First-principles data

## cubic CsCdBr3
DFT (PBEsol) results
volume per atom: 33 Å3/atom
expt.: volume 30.28 Å³/atom (diffraction)

## tetragonal LiBe2SiGe (P4/nmm), (001) plane strained biaxially by -0.5%
DFT (PBE) results
volume per atom: 14 Å3/atom

## KGaF4 (I-4m2)
SCAN results
volume per atom: 15 Å3/atom
expt.: KGaF4 (Pnma): volume 14.56 Å³/atom (diffraction)

## trigonal gallium aluminum arsenide GaAlAs2 (P3m1)
DFT (PBE) results
volume per atom: 24 Å3/atom

## orthorhombic lanthanum gold antimonide La2Au3Sb (Pmm2)
PET-MAD-S 1.6 (machine-learned potential) results
volume per atom: 26 Å3/atom

## monoclinic Cs2Cu2Cl3Br3 (Cm), uniaxial [010] strain of -0.8%
SevenNet-0+D3(BJ) (machine-learned potential) results
volume per atom: 28 Å3/atom

## tetragonal lead titanium zirconium oxide Pb2TiZrO6 (P4/mmm)
SevenNet-0 (machine-learned potential) results
volume per atom: 14 Å3/atom

## orthorhombic barium titanium oxide Ba4Ti3O10 (Cmce), external pressure of 6 GPa
r2SCAN meta-GGA results
volume per atom: 13 Å3/atom

## ScV2N2Cl (P-6m2)
AM05 results
volume per atom: 12 Å3/atom

## AgCu4 (C2/m), +1% biaxial strain in the (100) plane
r2SCAN meta-GGA results
volume per atom: 13 Å3/atom

## tetragonal Th-In compound Th2In (I4/mcm)
r²SCAN+D3(BJ)-ATM results
volume per atom: 30 Å3/atom

## monoclinic TaW3Se5Te3 (Pm)
PBE+D3(BJ) results
volume per atom: 22 Å3/atom

## trigonal Co-Ni-Ag compound Co2NiAg (P3m1), uniaxial [0001] strain of +1%
EAM (force field) results
volume per atom: 13 Å3/atom

## Tl3VSe4 (I-43m)
DFT (PBE) results
volume per atom: 31 Å3/atom

## rhombohedral yttrium oxide Y2O3 (R-3c)
PET-OMAD-S (machine-learned potential) results
volume per atom: 14 Å3/atom
expt.: Y2O3 (Ia-3): volume 14.89 Å³/atom (diffraction)

## LiFe2Ga3O8 (Pmna)
PBE+U results
volume per atom: 10 Å3/atom

## tetragonal niobium tantalum carbide NbTaC2 (P4/mmm)
LAK results
volume per atom: 11 Å3/atom

## orthorhombic GeSi2O6 (C222)
DFT (PBE) results
volume per atom: 15 Å3/atom

## cubic potassium telluride K2Te (Fm-3m), (110) plane strained biaxially by -1%
DFT (PBE) results
volume per atom: 46 Å3/atom
expt.: unstrained K2Te (Fm-3m): volume 46.50 Å³/atom (diffraction)

## rhombohedral Ti-Mo compound TiMo (R-3m)
MACE-MPA-0 (machine-learned potential) results
volume per atom: 16 Å3/atom

## CsCl-type RuSi (Pm-3m), -1% uniaxial strain along [110]
PET-MAD-S 1.6 (machine-learned potential) results
volume per atom: 12 Å3/atom

## trigonal In6Al2P7As (P3m1)
PET-OMAD-S (machine-learned potential) results
volume per atom: 24 Å3/atom

## hexagonal Pt-Au compound PtAu (P-6m2), (0001) plane strained biaxially by +1.5%
revPBE results
volume per atom: 17 Å3/atom

## rhombohedral SnSi6C7 (R3m), uniaxial [1-100] strain of +1.5%
PET-OMat-S (machine-learned potential) results
volume per atom: 11 Å3/atom

## orthorhombic Ag-Cu-Sn compound Ag5CuSn2 (Pmm2), uniaxial [100] strain of -0.75%
DFT (PBEsol) results
volume per atom: 17 Å3/atom

## trigonal titanium molybdenum chromium nitride TiMo4Cr3N8 (P3m1), external pressure of 8 GPa
MACE-MPA-0 (machine-learned potential) results
volume per atom: 9 Å3/atom

## trigonal SiC2 (P-3m1), (0001) plane strained biaxially by +0.5%
DFT (PBEsol) results
volume per atom: 9 Å3/atom

## LaLuO3 (P3m1)
DFT (PBEsol) results
volume per atom: 14 Å3/atom

## cubic niobium aluminum antimonide Nb6AlSb (Pm-3), uniaxial [111] strain of +1%
PET-MAD-S 1.6 (machine-learned potential) results
volume per atom: 18 Å3/atom

## SnSi4C5 (P3m1)
SevenNet-l3i5 (machine-learned potential) results
volume per atom: 12 Å3/atom

## rhombohedral potassium lanthanum oxide KLaO2 (R-3m)
SevenNet-0+D3(BJ) (machine-learned potential) results
volume per atom: 18 Å3/atom
expt.: volume 18.49 Å³/atom (diffraction)

## Ge2SbGaTe5 (P3m1), +0.8% biaxial strain in the (0001) plane
rev-vdW-DF2 results
volume per atom: 29 Å3/atom